formula; symmetry; case; functional; remark; highest zone-center phonon frequency [cm-1]; measured
wurtzite magnesium selenide; P63mc, No. 186; +1% (0001) biaxial strain; GGA-PBEsol; without LO-TO splitting; 282; -
lithium antimonide; Fm-3m, No. 225; -; GGA-PBEsol; without LO-TO splitting; 342; -
Ba2CuO2I; R-3m, No. 166; -; PET-OMAD-S (machine-learned potential); without LO-TO splitting; 638; -
AlN; F-43m; -; PET-OMAD-S (machine-learned potential); without LO-TO splitting; 646; AlN (F-43m): highest zone-centre phonon 646 cm⁻¹ (film, infrared spectroscopic ellipsometry)
alpha-germanium telluride; R3m, No. 160; external pressure of 4.5 GPa; PET-OMAD-S (machine-learned potential); "doubtful; without LO-TO splitting"; 28; GeTe (rhombohedral ferroelectric, R3m) at ambient pressure: highest zone-centre phonon 127 cm⁻¹ (Raman scattering)
tetragonal barium peroxide; I4/mmm, No. 139; -2.4% (001) biaxial strain; GGA-PBEsol; without LO-TO splitting; 914; unstrained BaO2 (I4/mmm): highest zone-centre phonon 843 cm⁻¹ (powder, Raman)
ZrTaB2; P4/mmm, No. 123; -; GGA-PBEsol; without LO-TO splitting; 639; -
rock-salt TiC; Fm-3m; -; GGA-PBEsol; without LO-TO splitting; 540; -